compound  space group  theory  volume [Å³ per atom]  experiment
Sc2TcIn  P4/mmm, no. 123  r2SCAN meta-GGA  20  -
Bi2SnSe4  R3m, no. 160  r2SCAN+rVV10  30  -
CsIBr2  Cmcm  r2SCAN+rVV10  41  -
mercury titanate  C2/m, no. 12  r2SCAN meta-GGA  14  -
Hf3ZnN  Cmcm, no. 63  r2SCAN+rVV10  16  -
Cd2SBr2  I-4m2, no. 119  HSE06+D3  29  -
IrSI  F-43m, no. 216  r2SCAN meta-GGA  26  -
SrSbH  P21/m, no. 11  r2SCAN+rVV10  26  -
monoclinic indium orthoniobate  -  r2SCAN+rVV10  12  volume = 11.96 Å³/atom (diffraction)
Li2In  Cmcm  r2SCAN meta-GGA  19  -
beta-NaFeO2-type magnesium silicon nitride  -  r2SCAN+rVV10  11  -
Li2BaSi  Pmmn, no. 59  r2SCAN meta-GGA  25  volume = 25.00 Å³/atom (diffraction)
Ba8Ti3SiS16  Pm, no. 6  r2SCAN meta-GGA  28  -
Sr2YH7  P3m1, no. 156  rev-vdW-DF2  13  -
KHgSb  P63/mmc, no. 194  r2SCAN meta-GGA  35  -
Na3O(N3)  R-3m  vdW-DF-cx  15  -
lanthanum(III) iodide  Cmcm, no. 63  r2SCAN+rVV10  39  -
Tl2Mo2O7  Cmce, no. 64  r2SCAN+rVV10  17  -
Sc3HfSe5  Cm  r2SCAN+rVV10  22  -
Sr7Au3  P63mc  r2SCAN meta-GGA  39  volume = 38.00 Å³/atom (diffraction)
Li2Al2SiS6  C2, no. 5  r2SCANh  20  -
Zn2SiH2F6  Cmce  HSE06+D3  13  -
thorium(IV) tungstate  P-3m1, no. 164  r2SCAN meta-GGA  17  -
Na3LiTi2O6  P3112, no. 151  HSE06 hybrid DFT  10  -